DFT results

With r2SCAN meta-GGA, we obtain for Cd4Se3S (space group Pmn21, no. 31) a ΔEf of -0.8 eV atom⁻¹. With an optimally tuned hybrid with spin-orbit coupling, we obtain for wurtsalt ZnZrN2 (space group P3m1, no. 156) a theoretical bandgap of 3.1 eV. With r2SCAN+rVV10, we obtain for BiCuP2S6 (space group R-3) a theoretical bandgap of 2.2 eV. With HSEsol, we obtain for In4Te3 (space group Pnnm, no. 58) a ΔEf of -0.4 eV atom⁻¹. When it is measured, the formation enthalpy is -235.5 kJ/mol (powder, 298.15 K, bomb calorimetry of the reaction with Te to InTe). With the study of a defect (r2SCAN, against HSE06's band edges), we obtain for a germanium substitutional on scandium (Ge_{Sc}) in Sc11Nb3O24 (space group P1, no. 1) a defect formation energy (DFE) with EF at the center of the band gap, under defect-favoring growth conditions of 0.11 eV. Calculations on Th2MgGe2 (201) (space group P4/mbm, no. 127) with r2SCAN meta-GGA yield a WF of 3.5 eV. With r2SCAN+rVV10, we obtain for Ag32Sn7OsSe32 (space group Cm, no. 8) a ΔEf of -0.2 eV atom⁻¹. Calculations on Hg4TeS3 (space group Pmn21, no. 31) with HSE06 hybrid DFT yield a theoretical minimum vertical gap between the valence and conduction bands of 0.28 eV and a theoretical band gap including spin-orbit coupling of 0.20 eV. Calculations on Fe2WO6 (space group Pbcn, no. 60) (element: O, face: (0 1 0), u: Fe 1) with r2SCAN+U with 1 eV on Fe yield an O vacancy formation energy E_vac at the surface of 3.02 eV. Calculations on In7GaSb8 (space group F-43m, no. 216) with HSE06+D3 yield a total magnetic moment per atom of 0.0 μB per atom. Calculations on brownmillerite-type Sr2In2O5 with HSE06 hybrid DFT yield a theoretical minimum vertical gap between the valence and conduction bands of 2.36 eV, a calculated density of 5.75 g/cm3 and an energy above the convex hull of competing phases of 28 meV/atom. With r2SCAN+rVV10, we obtain for inverse perovskite Sr3GeO (space group Pnma, no. 62) a modulus of rigidity of 37 GPa and a modulus of elasticity of 89 GPa. With r2SCAN meta-GGA, we obtain for Y2AlTe (space group Cmcm, no. 63) a ΔEf of -1.1 eV atom⁻¹. Calculations on Tm2Te5 (space group Cmcm, no. 63) with r2SCAN+rVV10 yield a bulk modulus of 52 GPa. Calculations on Ca3Ga3N5 (space group P-1, no. 2) with PBEsol-1/2 yield an Eg^dir − Eg (PBEsol-1/2) of 0.00 eV. With the study of doping limits (r2SCAN, against HSE06's band edges), we obtain for LiAgGa2S4 (space group I-4) a depth of the n-type pinning level below the bottom of the conduction band of 1.10 eV and a Fermi-level limit for hole doping, measured upward from the top of the valence band of 0.28 eV.